crystal  symmetry  case  theory  remark  result  observed
Hf3Rh2Cu  P4/mmm  -  r²SCAN  -  volume 17 Å3/atom  -
AgCaAsO4  Cmcm, No. 63  -  MACE-MPA-0+D3(BJ) (machine-learned potential)  -  volume 14 Å3/atom  -
MnMg4Se2Te3  Imm2, No. 44  -  r2SCAN+rVV10  not the ground state  max. atomic spin moment m_s 4.548 Bohr magnetons  -
Zn2CuMgO4  Pmm2, No. 25  -  rVV10  -  bulk elastic modulus 61 GPa  -
ordered HfSi0.5Ge0.5O4  I-4m2, No. 119  -  rVV10  -  calculated VBM–CBM gap 4.4 eV  -
Zr6CN5  R32, No. 155  -  r²SCAN  -  volume 13 Å3/atom  -
Li3AsSe3S  Cm  on the lattice of Li3SbSe3S  GGA-PBEsol  without LO-TO splitting  highest Γ-point phonon frequency 368 cm^-1  -
Sn2AuPd2  P3m1, No. 156  -  WC  -  electronic density of states near the Fermi level (within about 0.2 eV) 0.330 states/eV per atom  -
SnRuHf  F-43m, No. 216  -  PET-OMat-S (machine-learned potential)  -  lowest zone-centre optic mode frequency (negative when imaginary) 124.2 cm^-1  -
PbGe3Si  Imm2, No. 44  under uniaxial strain of +3% in the [010] direction, other dimensions fixed  r2SCAN+SOC  -  electronic density of states near the Fermi level (within about 0.2 eV) 0.080 states/eV per atom  -
GaAs  P42/mnm  +1.2% biaxial strain in the (001) plane  r2SCAN0  -  calculated VBM–CBM gap 2.1 eV  unstrained GaAs (phase not stated): band gap = 1.43 eV (near room temperature)
AgLuFr2Br6  Fm-3m, No. 225  -  r²SCAN  -  lowest zone-centre optic mode frequency (negative when imaginary) 26.02 cm^-1; ⟨ε_∞⟩ 3.435; directionally averaged long-wavelength refractive index 1.853; optical birefringence (extraordinary minus ordinary) 0.000  -
ordered Mg0.75Zn0.25S0.5Se0.25Te0.25  Pm, No. 6  -  PET-OMat-S (machine-learned potential)  -  Voigt–Reuss–Hill shear modulus 18.09 GPa; VRH Young's modulus 48.23 GPa; highest zone-center phonon frequency of the computed cell 321.3 cm^-1; ΔH_mix relative to Zn4S2SeTe (Pm) and Mg4S2SeTe (Pm) -19.38 meV/atom; ν (Hill average) 0.333; isotropic aggregate V_P 4.674 km/s  -
BiCdBaK2Sb  I2_12_12_1, No. 24  -  GGA-PBEsol  -  volume 39 Å3/atom  -
NbVMo2  P4/mmm  -  PET-OMAD-S (machine-learned potential)  -  volume 15 Å3/atom  -
NaScTe2  R3m, No. 160  -  TASK  -  electron band mass 0.89 mₑ  -
Nb6VTi  P4/mmm, No. 123  -  HSE  doubtful: it includes the strain energy of another functional's geometry  ΔH_f 0.1 eV/atom  -
Be3Zn3TeSe5  Cm  -  r2SCAN+D3(BJ)-ATM+SOC  -  ΔH_mix relative to BeZnTe2 (R3m) and BeZnSe2 (R3m) 31.95 meV/atom  -
Cd2Ir3Zr2  R-3m, No. 166  -  vdW-DF-C09  -  electronic density of states near the Fermi level (within about 0.2 eV) 0.501 states/eV per atom  -
SnAl4Pt  P4/mmm, No. 123  -  WC  -  electronic density of states near the Fermi level (within about 0.2 eV) 0.275 states/eV per atom  -
ZnSn2PbS4  Cm, No. 8  -  HSEsol  -  transverse elastic wave velocity in the polycrystal 1.823 km/s; elastic Debye temperature θ_D 208.5 K  -
Nb2AlC2  Immm, No. 71  -  MACE-MPA-0 (machine-learned potential)  -  volume 12 Å3/atom  -
ordered Sn0.25Si0.25Ge0.5  P3m1, No. 156  +4.5% [1-100] uniaxial strain  SG4  -  volume 25 Å3/atom  -
ReBa2AgO6  Fm-3m, No. 225  -  HSE  doubtful: two programs disagree under PBEsol  calculated E_g (direct) 2.293 eV  -
Ir2HfTiY  I-4m2, No. 119  in the YTiNbIr2 lattice  r2SCAN+D3(BJ)-ATM  -  calculated VBM–CBM gap 0.0 eV  -
SnSc2Te  R3m, No. 160  -  PET-MAD-S 1.6 (machine-learned potential)  without LO-TO splitting  highest Γ-point phonon frequency 223 cm^-1  -
CuFeC5N6O  I4mm, No. 107  (001) biaxial strain, ε = -1.2%  HSE  doubtful: two programs disagree under PBEsol  shortest center-to-vertex distance in the N coordination polyhedron 1.112 Å  -
PtTiSSe3  Pm, No. 6  (100) biaxial strain, ε = -0.75%  r2SCAN+D3(BJ)  -  calculated VBM–CBM gap 0.3 eV  -
sulfur (S)  P3_221, No. 154  -  HSE06+D3  -  unit cell dimension a 8.031 Å; unit-cell parameter c 4.326 Å; calculated density 1.983 g cm⁻³; average nearest-neighbor distance ⟨d_NN⟩ 2.041 Å; shortest center-to-vertex distance in the S coordination polyhedron 2.039 Å; longest S–neighbour distance in the first coordination sphere 2.044 Å  S (rhombic α, Fddd): density = 2.07 g/cm³ (293 K)
Au3CuY2Mg2  I4mm, No. 107  -  HSE  -  calculated VBM–CBM gap 0.0 eV  -
magnesium aluminate spinel  Fd-3m, No. 227  +1.2% [111] uniaxial strain  GGA-PBEsol  without LO-TO splitting  highest Γ-point phonon frequency 736 cm^-1  unstrained MgAl2O4 (cubic spinel, Fd-3m): highest zone-centre phonon = 768 cm⁻¹ (single crystal, confocal Raman)
ZrCoAl5  P4/mmm  -  r²SCAN  -  intrinsic resistivity at 300 K 9 μΩ·cm  -